Formula; Symmetry; System; Theory; Computed E_gap [eV]; experiment
chalcopyrite magnesium silicon arsenide; -; -; r2SCAN; 1.5; band gap 1.83 eV
L21-AlNi2Ti; -; +1.6% (001) biaxial strain; PBEsol; 0.0; unstrained AlNi2Ti (Heusler, Fm-3m): band gap 0 eV (a metal, no gap)
In3Rh2Ru; I4/mmm, no. 139; +1.5% (001) biaxial strain; PBEsol; 0.0; -
Hg3Zr2Hf; I4/mmm, no. 139; -; PBEsol; 0.0; -
LaMg4Ge3; P4/mmm, no. 123; -; PBEsol; 0.0; -
Hf2PtS6; P-3m1; -; HSE06+D3(BJ); 1.1; -
Ti4CdMg3N8; P1, no. 1; -; BLYP; 2.2; -
TeSe3O; P1, no. 1; 1 GPa; RS-DDH; 1.4; -
ZnGaAsS; R3m; -; r2SCANh; 1.9; -
Pb2SrN2; P-3m1, no. 164; -; WC; 0.2; -
Pb2SnTiO6; R3m; -; HSE06; 3.8; -
Sn2CrO6; P42/mnm, no. 136; -1.6% strain applied along the [110] axis; HSE06; 2.2; -
WSI4; P-1, no. 2; -; HSE06+D3(BJ); 1.2; -
AuAgCl6; P312; +2.25% biaxial strain in the (0001) plane, other dimensions held; rSCAN; 0.6; -
CuLi8; I4/mmm, no. 139; (100) plane strained biaxially by +2%, remaining dimensions unchanged; BEEF-vdW; 0.0; -
pseudobrookite TiSc2O5; -; -; SCAN; 3.6; -
CdZn2O3; P3m1; +1.5% biaxial strain in the (10-10) plane; HSE06; 1.1; -
LiH2I; P21/m, no. 11; +0.75% (001) biaxial strain; r2SCAN+D3(BJ); 5.1; -
In3Pd; Pmmn, no. 59; using the PdSn3 cell parameters; PBEsol; 0.0; -
digallium pentatelluride; Cmc21, no. 36; -; LDA; 0.7; Ga2Te5 (I4/m): smallest direct gap 1.36 eV (film, optical absorption corrected for scattering)
Ruddlesden-Popper barium orthostannate; I4/mmm, no. 139; uniaxial strain ∥ [110]: +2%, transverse dimensions constant; r2SCANh; 4.2; -
C10H15N3S8; P1, no. 1; -; DD-RSH-CAM; 4.0; -
LaIrAl6; P4/mmm; -; HSE06; 0.0; -
NbCo; Pmma; -; HSE06; 0.0; -
Cu2ZnSiSSe3; P1; -; r2SCAN; 1.3; -
Cs2SCl2Br4; I4/mmm, no. 139; -; WC; 1.8; -
NiCo10Fe; Pmm2, no. 25; 10 GPa; r2SCAN; 0.0; -
MgHg4Zn3Se8; P3m1; on the lattice of MgHg4Zn3S8; GW (G₀W₀@r2SCAN); 1.1; -
sodium hexafluoroaluminate; I4/mmm, no. 139; 20 GPa; DD-PBE0; 12.2; -
ordered Hg0.4Zn0.6S; R3m, no. 160; -; HSE06; 1.6; -
Cu8Zr; I4/mmm, no. 139; -; PBEsol; 0.0; -
Bi2VZr3Ta3; P-62m, no. 189; -; HSE12; 0.0; -